First-principles data

Formula & Space group & Theory & Heat of formation [eV per atom] & measured \\
\hline
rhombohedral trinickel disulfide & - & PBE0 & -0.37 & formation enthalpy -216 kJ/mol (298 K) \\
europium gallium selenide EuGa$_2$Se$_4$ & #70 & vdW-DF3-opt2 & -1.02 & - \\
orthorhombic dicalcium germanide & - & vdW-DF2 & -0.67 & - \\
hexagonal Na3Sb & P63/mmc & PBE+D3 & -0.45 & formation enthalpy -219.5 kJ/mol (298 K) \\
beta-KBiSe$_2$ & - & vdW-DF3-opt2 & -0.82 & - \\
ZnBr2 & I41/acd & AM05 & -0.87 & formation enthalpy -328.7 kJ/mol (298 K) \\
Na$_3$Sn$_2$ClF$_6$ & #167 & PBEsol & -2.37 & - \\
xenotime erbium orthophosphate & - & vdW-DF2 & -3.19 & formation enthalpy -1985 kJ/mol (powder, 298 K, oxide-melt drop solution calorimetry) \\
Zn2P2S6 & C2/m & rVV10 & -0.43 & - \\
Na$_2$W$_2$O$_7$ (sodium ditungstate) & #64 & PBE+U & -2.26 & formation enthalpy -2401 kJ/mol \\
CsBi$_4$Te$_6$ (cesium bismuth telluride) & #12 & vdW-DF3-opt2 & -0.36 & - \\
β-GaS & P63/mmc & LAK & -0.83 & formation enthalpy -46.4 kcal/mol, or -1.01 eV/atom (298 K, combustion calorimetry) \\
karrooite (MgTi2O5) & Cmcm & PET-OMat (a learned potential that was trained on PBE), at its own relaxed structure and not DFT's & -2.99 & formation enthalpy -2509.3 kJ/mol (298 K, solution calorimetry) \\
CaAl4O7 & C2/c & BLYP & -3.31 & formation enthalpy -4004 kJ/mol (298 K) \\
yellow-phase CsSnI3 & Pnma & r2SCAN+D3 & -1.07 & - \\
BeAl$_6$O$_{10}$ (beryllium hexaaluminate) & #14 & HSE06+D3 & -3.19 & BeAl6O10 (phase not stated): formation enthalpy -5624 kJ/mol (298 K) \\